Calculated properties

Calculations on BaNb2O11P2 [R-3m, No. 166] with HSE yield a calculated band gap of 3.51 eV. In experiments on it, the band gap is 3.55 eV (powder, UV/Vis spectroscopy).